Simulation summary

* NbSi2C3 (P3m1), at 6 GPa: MS2 DOS near E_F (about ±0.4 eV) 0.216 states/eV per atom
* Ru2CoPtNi2 (P4mm), on the lattice of Fe2CoPtNi2: r²SCAN magnetic moment per atom 0.4 Bohr magnetons per atom
* PtRhNiAl3 (Cmmm): HSE DOS near E_F (about ±0.4 eV) 0.283 states/eV per atom
* CeCu2Si2 (I4/mmm), at 12 GPa: SCAN volume per atom 15 Å³/atom [observed: CeCu2Si2 (I4/mmm) at ambient pressure: volume 16.59 Å³/atom (198 K, diffraction)]
* C2ZnN2S2 (C2/m), at 0.5 GPa: DSH calculated band gap 3.8 eV
* Ir3Co2 (I4/mmm): DFT-LDA magnetic moment per atom 0.4 Bohr magnetons per atom
* CoRu2Sb (Fm-3m), (111)-plane biaxial strain: +1%: SevenNet-l3i5 (machine-learned potential) strain-induced change in total energy 2.247 meV per atom, average in-plane stress (σ_xx + σ_yy)/2 (tensile > 0) 2.368 GPa
* Cr4AgHgSe8 (F-43m): HSE volume per atom 22 Å³/atom
* barium iron tantalate (Ba2FeTaO6) (P4/mmm), (001)-plane biaxial strain: +1.6%: r²SCAN (remark: not the ground state) unit-cell parameter a 4.089 Å, cell parameter along the c axis 8.198 Å, mass density 7.360 g/cm^3, mean nearest-neighbour distance 2.160 Å, smallest first-neighbour distance of iron 2.044 Å, longest Fe–neighbour distance in the first coordination sphere 2.147 Å
* wurtzite MgSe (P63mc): TASK average electron effective mass 0.26 m_0
* KAgC2N2 (R-3m), uniaxial [1-100] strain of -3%, laterally clamped: HSE calculated band gap 4.5 eV
* Zr3S2Se2Te2 (P-3m1), -1% biaxial strain in the (0001) plane: LAK DOS near E_F (about ±0.2 eV) 0.157 states/eV per atom